{"compound": "MgZn₆Ga₈", "space_group": "No. 148", "method": "DFT-r2SCAN", "ΔEf [eV per atom]": 0.09}
{"compound": "YTe (yttrium monotelluride)", "space_group": "No. 129", "method": "r²SCAN+rVV10", "ΔEf [eV per atom]": -1.55}
{"compound": "ordered Sc₃SiTe₁.₅Se₀.₅", "space_group": "No. 12", "method": "DFT-r2SCAN", "ΔEf [eV per atom]": -1.28}
{"compound": "Ho₅Ir₂O₁₂", "space_group": "No. 12", "method": "DFT-r2SCAN", "ΔEf [eV per atom]": -2.92}
{"compound": "Ca9Ga10Nb2Si6O42", "space_group": "P1", "method": "DFT-r2SCAN", "ΔEf [eV per atom]": -2.76}
{"compound": "Al3RhS6", "space_group": "R-3", "method": "DFT-r2SCAN", "ΔEf [eV per atom]": -1.01}
{"compound": "Zr2Al3", "space_group": "Fdd2", "experiment": "formation enthalpy = -298 kJ/mol (orthorhombic Al3Zr2 type (oF40), 298 K, solution calorimetry in liquid Al)", "method": "DFT-r2SCAN", "ΔEf [eV per atom]": -0.57}
{"compound": "CsEr6CI12", "space_group": "R-3", "method": "r²SCAN+rVV10", "ΔEf [eV per atom]": -1.48}
{"compound": "CaIrCuSi₂", "space_group": "No. 119", "method": "DFT-r2SCAN", "ΔEf [eV per atom]": -0.66}
{"compound": "MnPd₇As₂Te₂", "space_group": "No. 139", "method": "DFT-r2SCAN", "ΔEf [eV per atom]": -0.38}
{"compound": "CrRh₂", "space_group": "No. 139", "method": "DFT-r2SCAN", "ΔEf [eV per atom]": -0.12}
{"compound": "MgNbRuAl", "space_group": "No. 216", "method": "DFT-r2SCAN", "ΔEf [eV per atom]": -0.37}
{"compound": "YRhZn", "space_group": "No. 62", "method": "DFT-r2SCAN", "ΔEf [eV per atom]": -0.75}
{"compound": "URhPO", "space_group": "No. 129", "method": "DFT-r2SCAN", "ΔEf [eV per atom]": -2.04}
{"compound": "GaV2O5", "space_group": "P-1", "method": "r²SCAN+U", "ΔEf [eV per atom]": -2.40}
{"compound": "NbIrP", "space_group": "No. 189", "method": "DFT-r2SCAN", "ΔEf [eV per atom]": -0.83}